At the rVV10 level, delta-AlO(OH) (Pmn21, #31) shows an average volume per atom of 7.4 A^3/atom. Experimentally, it has a volume of 7.05 Å³/atom (diffraction). According to r²SCANh, orthorhombic CrOCl (Pmmn, #59) has an average volume per atom of 16.4 A^3/atom. According to DFT-LDA, α-Fe2O3 (R-3c) has an average volume per atom of 8.2 A^3/atom. In the lab, it shows a volume of 10.06 Å³/atom (diffraction). At the r²SCAN+rVV10 level, EuPd2Si2 (I4/mmm) shows an average volume per atom of 17.6 A^3/atom. According to DFT (PBE), L12 YPt3 has an average volume per atom of 17.5 A^3/atom. Experimentally, it has a volume of 16.84 Å³/atom (diffraction). At the HSE06+D3 level, cubic Be3Mn4Si3O12S (P-43n, #218) (remark: D3 may have made this false) shows an average volume per atom of 12.1 A^3/atom. Measurements on it find a volume of 12.14 Å³/atom (diffraction). At the RPBE level, Heusler Pd2TiSn shows an average volume per atom of 17.3 A^3/atom. According to DFT (PBEsol), cubic NaClO3 (P213, #198) has an average volume per atom of 14.2 A^3/atom. When NaClO3 (P213) is measured, the volume is 14.05 Å³/atom (diffraction).